Calculated properties

At the PBEsol+D3(BJ) level, a (110)-oriented surface of zinc-blende InP (16.6 Å film) shows a conduction band minimum below the vacuum level of 4.2 eV. When it is measured, the electron affinity is 4.38 eV (single crystal, (110) face, photoelectric threshold minus gap).
According to GGA-PBEsol, a (100)-oriented surface of CoNiSi$_2$ [Pmn2$_1$] (6.3 Å film) has a surface energy of 2.3 J m-2.
According to LDA, HfSnSiGeO$_8$ [Cmm2] (remark: doubtful: it includes the strain energy of another functional's geometry) has a mixing enthalpy with respect to Cmmm Sn$_2$SiGeO$_8$ and Cmmm Hf$_2$SiGeO$_8$ of 11.12 meV atom⁻¹.
At the mBJ level, N substituting for O (site 3 of 3) in Sr2CaTeO6 [P21/c] (8.33% N) (remark: doubtful) shows a computed widest gap in the density of states around E$_F$ of 3.455 eV. Experiment gives undoped Sr2CaTeO6 (monoclinic double perovskite, P21/c) a band gap of 3.75 eV (ceramic, UV-vis diffuse reflectance).
At the LDA level, a two-dimensional crystal of SnSSe [C2/m] (3 layers) shows a computed band gap of 0.8 eV. In the lab, SnSSe (alloy, P-3m1) shows a band gap of 1.59 eV (nanostructure, diffuse reflectance).
At the HSE06 level, HfTiSn$_2$O$_8$ [P3m1] shows a computed band gap of 5.4 eV.
At the LDA level, a (11$\bar{2}$0)-oriented surface of GaAlNP [P3m1] (3.5 Å film) shows a computed direct band gap of 2.419 eV.
At the rev-vdW-DF2 level, YNi$_2$B$_2$C [I4/mmm] shows a density of electronic states g(E) within roughly 0.4 eV on either side of the Fermi level of 0.391 states/eV per atom.
According to rVV10, a neutral vacancy (site 2 of 2) in graphite (C) [P6$_3$/mmc] (48-atom cell, from the pure elements) (remark: doubtful) has a defect formation energy of 7.9 eV.
According to GGA-PBE, α-MgH$_2$ [P4$_2$/mnm] has a computed direct band gap of 4.573 eV.
According to LDA, Na$_2$Au [I4/mcm] has a density of electronic states g(E) within roughly 0.2 eV on either side of the Fermi level of 0.288 states/eV per atom.
At the r²SCAN level, PdNiGeSi [Pmn21] (remark: doubtful: it includes the strain energy of another functional's geometry) shows a ΔH$_f$ of -0.4 eV atom⁻¹.
According to GGA-PBE, K$_5$AuSb$_2$ [R$\bar{3}$m] has a ΔH$_f$ of -0.5 eV atom⁻¹.
At the GGA-PBE level, a neutral N vacancy (3-fold site) in Al2InN3 [Cmc21] (48-atom cell) shows a computed widest gap in the density of states around E$_F$ of 2.188 eV and a computed E$_{LUMO}$ − E$_{HOMO}$ of 0.000 eV.
According to GGA-PBE, corundum-type V$_2$O$_3$ has a magnetization M of 0.5 μ_B/atom.
At the GGA-PBEsol level, D03 Fe$_3$Al (remark: doubtful: the average over energy may be far from the value at the Fermi level itself, and can even change the other way) shows a density of electronic states g(E) within roughly 0.4 eV on either side of the Fermi level of 1.044 states/eV per atom and a spin polarization near the Fermi level of -20.39 %.
At the revPBE level, a (001)-oriented surface of rock-salt ZrN (4.6 Å film) shows a work function φ of 2.4 eV. Experiment gives ZrN (Fm-3m) a work function of 3.9 eV.
At the r²SCAN level, a two-dimensional crystal of TiSn$_2$S$_6$ [C2/m] (2 layers) shows a conduction band minimum below the vacuum level of 5.9 eV.
According to SevenNet-0 (machine-learned potential), a (001)-oriented surface of W$_2$MoSi$_6$ [Fmmm] (13.6 Å film) has a surface energy of 1.3 J m-2.
According to SCAN, substitutional As on the S site (next to 3 Cd and 1 Mg) in ordered Mg$_{0.5}$Cd$_{0.5}$S [P3m1] (1 in 18) has a computed widest gap in the density of states around E$_F$ of 1.633 eV and a computed E$_{LUMO}$ − E$_{HOMO}$ of 0.000 eV.
According to GGA-PBE, a (100)-oriented surface of petříčekite (CuSe$_2$) (12.5 Å film) has a density of electronic states g(E) within roughly 0.2 eV on either side of the Fermi level of 0.461 states/eV per atom.
According to GGA-PBE, Ga$_7$Te$_{10}$ [R32] has a lattice constant a of 14.71 Å and a unit-cell edge length c of 18.16 Å. Experiment gives it a = 14.323, c = 17.855 Å (diffraction).
At the GGA-PBEsol level, a neutral Ge monovacancy (site 1 of 5) in ordered Sn$_{0.5}$Ge$_{2.5}$N$_4$ [Pm] (28-atom cell) (remark: doubtful) shows a maximum site-projected spin moment of 0.675 μB.
According to RPBE, a (001)-oriented surface of rock-salt PbTe (9.8 Å film) (remark: doubtful: it includes the strain energy of another functional's geometry) has a surface energy of 0.1 J m-2.
According to r²SCAN, neutral H at an interstitial site in NiIn$_2$ [Fm$\bar{3}$m] (24-atom cell, Ni-rich) has a defect formation energy of 0.4 eV.
According to GGA-PBEsol, substitutional Ga on the Si site in stannite Cu$_2$HgSiTe$_4$ [I$\bar{4}$2m] (1 in 4) has a substitution energy E$_{sub}$ of -0.6 eV.
According to RPBE, a (001)-oriented surface of rock-salt TiN (8.5 Å film) has a work function φ of 2.6 eV. In the lab, TiN (Fm-3m) shows a work function of 3.74 eV (approximate value).
At the r2SCAN+rVV10 level, TaNb$_4$VN$_6$ [Amm2] shows a density of electronic states g(E) within roughly 0.4 eV on either side of the Fermi level of 0.204 states/eV per atom.
According to HSE06@PBE, a two-dimensional crystal of ordered WS$_{1.5}$Se$_{0.5}$ [Cm] (3 layers) (remark: doubtful) has an IP of 5.7 eV.
At the PBE+D3 level, a sheet of δ-GaSe [P63mc] (2 layers) shows an IP of 5.4 eV. In experiments on GaSe (phase not stated), the ionisation energy is 5.4 eV.
At the HSE06@PBE level, a (010)-oriented surface of HfSn$_3$O$_8$ [Cmmm] (10.3 Å film) shows an IP of 8.5 eV.
At the GGA-PBE level, substitutional In on the Si site in zinc-blende Si$_{0.5}$Ge$_{0.5}$ (1 in 27) (remark: doubtful) shows a total spin moment m$_s$ of the cell of 0.141 μB and a maximum site-projected spin moment of 0.006 μB.